chalcopyrite CuGaSe2 (I-42d): theory against experiment

Static dielectric constant. Calculations give 9.95 with HSE06 hybrid DFT. Experiment gives 11 (chalcopyrite, 300 K, directional average (2 perpendicular + parallel)/3, IR reflectivity).

Electronic dielectric constant. Calculations give 8.16 with an independent-particle absorption spectrum (r2SCAN, shifted to HSE06's gap), by independent particles, 8.16 with r2SCAN with independent particles and HSE06's gap, on the r2SCAN structure, 7.74 with HSE06, on the structure from r2SCAN+rVV10, 8.16 with r2SCAN shifted to the HSE06 gap, 9.5 with r2SCAN meta-GGA and 7.61 with HSE06 hybrid DFT. In the lab it is 7.3 (chalcopyrite, from refractive index squared).

Density. Calculations give 5.457 g/cm³ with HSE06 hybrid DFT, 5.616 g/cm³ with DFT (PBEsol), 5.54 g/cm³ with r2SCAN meta-GGA, 5.764 g/cm³ with DFT-LDA, 5.338 g/cm³ with DFT (PBE), 5.62 g/cm³ with r2SCAN+rVV10, 5.71 g/cm³ with HSE06+D3 and 5.56 g/cm³ with r2SCANh. In the lab it is 5.56 g/cm³ (chalcopyrite), 5.45 g/cm³ (chalcopyrite) and 5.57 g/cm³ (chalcopyrite, 298 K).

Thermal expansion at 300 K. Calculations give 7.777 10⁻⁶/K with DFT (PBEsol), 8.129 10⁻⁶/K with PET-OMAD-S (machine-learned potential) and 8.975 10⁻⁶/K with r2SCAN meta-GGA. Experiment gives 13 10⁻⁶/K (chalcopyrite, along a).

Highest zone-center phonon (calculated without LO-TO splitting). Calculations give 234.8 cm⁻¹ with optB88-vdW, 245.2 cm⁻¹ with PET-OMat-S+D3(BJ) (machine-learned potential), 250.1 cm⁻¹ with revPBE+D3(BJ), 252.4 cm⁻¹ with DFT-LDA, 258.3 cm⁻¹ with PBEsol+D3(BJ), 253.4 cm⁻¹ with PET-OMAD-S+D3(BJ) (machine-learned potential), 243.3 cm⁻¹ with DFT (PBEsol), 240.2 cm⁻¹ with MACE-MPA-0+D3(BJ) (machine-learned potential), 257.4 cm⁻¹ with HISS, 222.7 cm⁻¹ with MACE-MPA-0 (machine-learned potential), 245.1 cm⁻¹ with r2SCAN meta-GGA, 247.7 cm⁻¹ with HSE06 hybrid DFT, 229.9 cm⁻¹ with DFT (PBE) and 251.4 cm⁻¹ with r2SCAN+D3(BJ). Experiment gives 273 cm⁻¹ (chalcopyrite, single crystal, E mode, Raman).

Lattice constant a. Calculations give 5.608 Å with r2SCANh, 5.608 Å with revTPSS, 5.678 Å with DFT (PBE), 5.649 Å with HSE06 hybrid DFT, 5.61 Å with r2SCAN meta-GGA, 5.613 Å with r2SCAN0, 5.604 Å with vdW-DF-cx, 5.575 Å with DFT (PBEsol), 5.561 Å with HSE06+D3, 5.644 Å with PBE0, 5.524 Å with DFT-LDA, 5.869 Å with vdW-DF2, 5.592 Å with MS2 and 5.57 Å with revPBE+D3. Experiment gives 5.618 Å, 5.614 Å and 5.61 Å (chalcopyrite, 298 K).

Debye temperature. Calculations give 284 K with r2SCAN, from the elastic constants, 270 K with DFT (PBE), 265 K with revTPSS, 287.8 K with r2SCAN meta-GGA, 280 K with DFT (PBEsol), 284 K with SCAN, 282.4 K with HSE06 hybrid DFT, 246 K with vdW-DF2, 287 K with DFT-LDA, 264 K with RPBE, 267.3 K with PET-MAD-S 1.6 (machine-learned potential), 284 K with r2SCAN+D4, 284 K with PBE0 and 284 K with HSE06+D3. In the lab it is 275 K (chalcopyrite), 262 K (extrapolated to 0 K) and 280 K (chalcopyrite).

Bulk modulus. Calculations give 66.9 GPa with revTPSS, 73.3 GPa with HSEsol, 66.2 GPa with PBE0, 66.9 GPa with r2SCAN, Reuss's bound at 300 K, 65.3 GPa with HSE06 hybrid DFT, 70 GPa with r2SCAN meta-GGA, 64.7 GPa with vdW-DF3-opt2, 46.1 GPa with vdW-DF2, 72.6 GPa with r2SCAN+D4, 52.5 GPa with RPBE, 77.9 GPa with DFT-LDA, 70.68 GPa with DFT (PBEsol), 64.9 GPa with optB86b-vdW and 60.1 GPa with DFT (PBE). In the lab it is 71 GPa (chalcopyrite).

Formation energy. Calculations give -0.455 eV/atom with PET-OMAD-S (machine-learned potential), -0.561 eV/atom with r2SCAN+rVV10, -0.565 eV/atom with r2SCAN+D4, -0.575 eV/atom with r2SCAN meta-GGA, -0.46 eV/atom with DFT (PBEsol), -0.459 eV/atom with DFT-LDA, -0.646 eV/atom with PBE0, -0.387 eV/atom with revPBE+D3, -0.406 eV/atom with MS-B86bl, -0.431 eV/atom with MS2, -0.636 eV/atom with HSE06 hybrid DFT, -0.459 eV/atom with AM05, -0.481 eV/atom with DFT (PBE) and -0.578 eV/atom with PET-MAD-S 1.6 (machine-learned potential). In the lab it is -316.6 kJ/mol, or -0.8203 eV/atom (formation enthalpy).

Cohesive energy. Calculations give 3.29 eV/atom with the RPA on formation and cohesion (on r2SCAN's orbitals), 3.52 eV/atom with r2SCAN meta-GGA, 3.33 eV/atom with DFT (PBE), 3.7 eV/atom with r2SCAN+rVV10 and 3.58 eV/atom with AFQMC on cohesion (with the RPA's size correction). Experiment gives 3.456 eV per atom (mass spectrometry).